DFT results

Compound & Symmetry & Case & Method & Remark & Result & experiment \\
\hline
MgCdSeTe & R3m & 2 GPa & MS0 & - & computed band gap 1.6 eV & - \\
ordered In₀.₅Al₀.₅Sb & Pmm2 & - & optB88-vdW & - & computed direct gap Eg,dir 0.174 eV & - \\
Li₂Zn₂AsP & Cm & - & vdW-DF-cx & - & CBM effective mass 0.10 m_e & - \\
Rb₂Ca₂SbBi & P4mm & uniaxial strain ε = +3% along [100] & LDA & - & atomic volume 39 Å³/atom & - \\
beta-GaSe & P6₃/mmc & uniaxial strain ε = +0.75% along [1-100] & r²SCAN+D3(BJ) & without LO-TO splitting & highest optical phonon frequency at Γ 310 cm-1 & unstrained GaSe (hexagonal layered (beta), P63/mmc): highest zone-centre phonon 306.4 cm⁻¹ (single crystal, Raman scattering) \\
Zr₄Mo₄Al₃Ga & Amm2 & - & r2SCAN & - & lowest zone-centre optic mode frequency (negative when imaginary) 38.75 cm-1 & - \\
In₂PtAg & P4/mmm & - & r²SCAN-L & doubtful & average vF 8.176 10⁵ m/s & - \\
SrNa₂SiTe₄ & I-42m & - & HSE06 & - & computed direct gap Eg,dir 1.853 eV; directional harmonic mean hole mass ⟨1/mh*⟩⁻¹ 0.681 m_e & - \\
CsSrCO₃F & P-6m2 & +1.5% (11-20) biaxial strain & HSE06+BSE & - & ground-state direct-exciton binding energy 1.887 eV; n_BSE(589 nm) 1.655 & - \\
SrAuZnSi2 & F222 & - & PBEsol & - & atomic volume 19 Å³/atom & - \\
TiZrSeTe₃ & P3m1 & - & PBEsol & doubtful: it includes the strain energy of another functional's geometry & E_f -0.8 eV atom⁻¹ & - \\
ScYN₂ & P4/nmm & - & r2SCAN & - & K0 182 GPa & - \\